DFT results

Calculations on Al1 P1 S1 Si1 (#156) with LDA yield a lowest optical phonon at the zone centre (negative if imaginary) of 90.47 cm⁻¹, a mean electronic relative permittivity of 7.945 and a long-wavelength refractive index (mean over directions) of 2.819. With HSE03, we obtain for L12 TiRh3 a lowest optical phonon at the zone centre (negative if imaginary) of 171.7 cm⁻¹. With PBEsol, we obtain for Zr4PdZn (P4/mmm) a lowest optical phonon at the zone centre (negative if imaginary) of 87.26 cm⁻¹, a resistivity from phonons at 300 K (in the basal plane) of 30.89 μΩ cm, a resistivity from phonons at 300 K (along c) of 57.17 μΩ cm, an electron-phonon coupling constant λ of 0.490 and an electrons' mean free path at 300 K of 4.279 nm. With r2SCAN, we obtain for CaNi4O8 (calcium nickel oxide) (#166) (-1.5% strain along [0001], no Poisson relaxation) a lowest optical phonon at the zone centre (negative if imaginary) of 148.7 cm⁻¹. Calculations on Ga2Al3P5 (R3m) (at 4 GPa) with PBEsol yield a lowest optical phonon at the zone centre (negative if imaginary) of 61.80 cm⁻¹, a mean electronic relative permittivity of 9.061, a long-wavelength refractive index (mean over directions) of 3.010 and a birefringence (extraordinary less ordinary index) of -0.017. Calculations on S2 Se3 Te1 Ti3 (#156) (shear strain of +3.6% between the [11-20] and [1-100] directions) with r²SCAN+rVV10 yield a lowest optical phonon at the zone centre (negative if imaginary) of 23.04 cm⁻¹. Calculations on Cd6 Se1 Te5 (#8) (+2.25% (010) biaxial strain) with PBEsol yield a lowest optical phonon at the zone centre (negative if imaginary) of 27.07 cm⁻¹. Calculations on As2 Cu1 Sc3 Te2 (#115) with r2SCAN yield a lowest optical phonon at the zone centre (negative if imaginary) of 33.76 cm⁻¹. With PBEsol, we obtain for chalcopyrite copper aluminum disulfide (#122) a lowest optical phonon at the zone centre (negative if imaginary) of 81.57 cm⁻¹, a mean lattice thermal conductivity at 300 K of 7.737 W/(m K), a lattice thermal conductivity across the c axis at 300 K of 7.703 W/(m K), a lattice thermal conductivity along the c axis at 300 K of 7.806 W/(m K) and a mean lattice thermal conductivity at 300 K with a single isotope of each element of 7.767 W/(m K). Experimentally, unstrained Li2O (Fm-3m) has an electronic permittivity of 2.68 (infrared reflectivity). Experimentally, unstrained Li2O (cubic, Fm-3m) has a refractive index of 1.644 (at 589 nm, 298 K). With AM05, we obtain for Li2O (Fm-3m) (+0.8% biaxial strain in the (110) plane) a lowest optical phonon at the zone centre (negative if imaginary) of 411.8 cm⁻¹, a mean electronic relative permittivity of 2.884 and a long-wavelength refractive index (mean over directions) of 1.698. Calculations on BaTi2N3 (barium titanium nitride) (#71) with MACE-MPA-0 (machine-learned potential) yield a lowest optical phonon at the zone centre (negative if imaginary) of 103.0 cm⁻¹. With PET-OMat-S (machine-learned potential), we obtain for In5As4Sb (I-4) a lowest optical phonon at the zone centre (negative if imaginary) of 53.12 cm⁻¹, a mean lattice thermal conductivity at 300 K of 11.37 W/(m K), a lattice thermal conductivity across the c axis at 300 K of 11.54 W/(m K), a lattice thermal conductivity along the c axis at 300 K of 11.02 W/(m K) and a mean lattice thermal conductivity at 300 K with a single isotope of each element of 11.39 W/(m K). Calculations on Hf2TiS3Se3 (R3) with rVV10 yield a lowest optical phonon at the zone centre (negative if imaginary) of 54.11 cm⁻¹. With vdW-DF3-opt2, we obtain for intermetallic PdAuIn2 (#123) a lowest optical phonon at the zone centre (negative if imaginary) of 54.56 cm⁻¹. With r2SCAN, we obtain for Ag3 F1 O4 Se1 (#215) a lowest optical phonon at the zone centre (negative if imaginary) of 30.83 cm⁻¹. With PBEsol, we obtain for bct Si (I4/mmm) (at 4 GPa) a lowest optical phonon at the zone centre (negative if imaginary) of 118.0 cm⁻¹. Calculations on SrV2O6 (strontium metavanadate) (#12) with CHGNet 0.3.0 (machine-learned potential) yield a lowest optical phonon at the zone centre (negative if imaginary) of 57.23 cm⁻¹. With r2SCAN, we obtain for Cd2Mg5Se7 (R3m) a lowest optical phonon at the zone centre (negative if imaginary) of 22.11 cm⁻¹. With GFN1-xTB (tight binding), we obtain for As1 Bi3 Se6 (#160) a lowest optical phonon at the zone centre (negative if imaginary) of -113.5 cm⁻¹. With PET-OMat-S+D3(BJ) (machine-learned potential), we obtain for Na2MgH4 (sodium magnesium hydride) (#139) a lowest optical phonon at the zone centre (negative if imaginary) of 107.2 cm⁻¹. With PBEsol, we obtain for intermetallic ScPtCo4 (#216) a lowest optical phonon at the zone centre (negative if imaginary) of 113.2 cm⁻¹. With LDA, we obtain for Bi2 Ge2 S5 (#164) a lowest optical phonon at the zone centre (negative if imaginary) of -63.28 cm⁻¹. Measurements on BeO (P63mc) find an electronic permittivity of 2.9 (square of refractive index), a refractive index of 1.73 and a size of the birefringence of 0.015 (bromellite, at 589 nm). With PBEsol+D3(BJ), we obtain for wurtzite beryllium oxide (#186) a lowest optical phonon at the zone centre (negative if imaginary) of 324.5 cm⁻¹, a mean electronic relative permittivity of 3.125, a long-wavelength refractive index (mean over directions) of 1.768 and a birefringence (extraordinary less ordinary index) of 0.019. Calculations on wurtzite InN (P63mc) (+3% shear strain between [1-100] and [0001]) with PBEsol yield a lowest optical phonon at the zone centre (negative if imaginary) of 83.52 cm⁻¹.